DFT results

At the MACE-MPA-0 (machine-learned potential) level, TiPt5 (Cmmm) shows a volume of 15.4 Å³/atom.

According to GGA-PBEsol, Sr$_2$TiRuO$_6$ (No. 87) (at 20 GPa) has a lowest optical phonon at the zone centre (negative if imaginary) of 61.82 cm⁻¹.

At the r²SCAN+SOC level, TiNbCAs (P63mc) shows a density of states within about 0.2 eV of the Fermi level of 0.223 states/eV per atom.

At the GGA-PBEsol level, SrCaN4 (C2) (+1% uniaxial strain along [010]) (remark: without LO-TO splitting) shows a top optical phonon of 1590 cm-1.

At the r²SCAN+rVV10 level, Ti$_6$RhNi (No. 200) shows a density of states within about 0.2 eV of the Fermi level of 1.199 states/eV per atom.

According to GGA-PBEsol, Sr$_2$K$_2$NiO$_2$Te$_2$ (No. 139) (remark: not the ground state) has a lowest optical phonon at the zone centre (negative if imaginary) of -49.34 cm⁻¹.

At the r²SCAN level, InGa$_4$P$_3$Sb$_2$ (No. 160) shows a volume of 24.7 Å³/atom.

According to GGA-PBEsol, BaPdTe (No. 109) has an elastic constant C33 of 118.6 GPa, an elastic constant C44 of 21.14 GPa, a Poisson's ratio (Hill average) of 0.317, a longitudinal speed of sound in a polycrystal of 3.598 km/s, a transverse speed of sound in a polycrystal of 1.862 km/s and an elastic Debye temperature of 203.6 K.

At the GGA-PBEsol level, FeGa (No. 221) shows a volume of 11.6 Å³/atom. When FeGa (R-3m) is measured, the volume is 13.33 Å³/atom (diffraction).

At the r²SCAN+D3(BJ)-ATM level, CsK$_4$CuO$_2$Se (No. 123) (remark: doubtful) shows a hole mass (harmonic mean over directions) of 3.664 m_e.

At the r²SCAN level, Ge$_2$Sn (No. 119) shows a volume of 26.8 Å³/atom.

At the GGA-PBEsol level, BaLa$_2$Ga$_3$ (No. 123) shows a volume of 27.5 Å³/atom.